| Formula | Symmetry | Functional | Result | lab value |
|---|---|---|---|---|
| Nb4Se | P42/m | r2SCAN meta-GGA | density 8.03 g/cc; energy relative to the most stable decomposition products 5 meV atom⁻¹; atomization energy per atom 6.02 eV/atom; electronic DOS g(E$_F$) 0.71 per eV per atom | - |
| Rb$_2$Zn$_3$S$_4$ | Ibam | r2SCAN+rVV10 | calculated energy band gap 3.31 eV | - |
| RbTlSn$_2$Po$_6$ | P1 | r2SCAN meta-GGA | mean atomic volume 43.3 Å³ per atom | - |
| GdCr$_2$B$_6$ | Immm | r2SCAN meta-GGA | mean atomic volume 9.2 Å³ per atom | - |
| Ho$_3$W$_2$B$_{10}$ | P2/m | DFT (PBE) | density 9.85 g/cc; energy relative to the most stable decomposition products 71 meV atom⁻¹; electronic DOS g(E$_F$) 0.23 per eV per atom | - |
| CsSbO2 | C2/c | r2SCAN+rVV10 | calculated energy band gap 2.75 eV | - |
| Ca$_2$Mn$_5$Ga$_3$ | I4/mmm | r2SCAN meta-GGA | density 4.87 g/cc; atomization energy per atom 3.17 eV/atom; electronic DOS g(E$_F$) 0.446 per eV per atom | - |
| barium magnesium fluoride | Cmc2$_1$ | r2SCAN+rVV10 | calculated energy band gap 8.04 eV | optical gap = 9.5 eV (absorption onset from transmission and excitation spectra) |